First-principles data

Task: estimate the SevenNet-l3i5 (machine-learned potential) result for Al replacing In (Al_In) in In2AuTi in P4/mmm (1-in-16 replacement).
Answer: substitutional energy -0.62 eV

Q: What does hybrid DFT (HSE06) give for CuSrSeF(100) surface in P4/nmm (film thickness 4.0 Å)?
A: The theoretical band gap is 1.87 eV.
When CuSrSeF (P4/nmm) is measured, the optical gap is 2.8 eV (at an unstated temperature, by optical transmission, on a film).

Task: estimate the vdW-DF-C09 result for an isolated sheet of TiHf3S2Se6 in C2 (2-layer slab).
Answer: E_vac − E_VBM 5.74 eV

Q: What does DFT (r2SCAN) give for a (10-10) film of YZn2Ga (about 7 Å thick (on the ordered crystal's own axes), with Dy for the outermost Y)?
A: The N(E) within ~0.2 eV of E_F is 0.712 states/eV per atom, the spin polarization near E_F is -41.51 % and the maximum atom-resolved spin moment is 4.634 Bohr magnetons.

Task: estimate the BEEF-vdW result for Cd4MgSe2Te3(11-20) surface in R3m (film thickness 6.7 Å).
Answer: theoretical band gap 1.55 eV

Q: What does WC give for Sc3LaAs4Te4 in Pm (remark: doubtful: it includes the strain energy of another functional's geometry)?
A: The ΔH_f is -1.12 eV atom⁻¹.

Task: estimate the DFT (r2SCAN) result for ZnMgO2(100) surface in Pna2_1 (film thickness 5.7 Å).
Answer: theoretical lowest direct band-gap energy E_dir 2.720 eV
In the lab, ZnMgO2 (alloy, P63mc) shows a band gap of 4.5 eV (film).

Task: estimate the PET-OMat-S (machine-learned potential) result for a neutral Ni-on-Ga antisite (11-fold site) in MgNi6Ga8 in R-3 (30-atom cell, from the pure elements).
Answer: ΔE_f 1.01 eV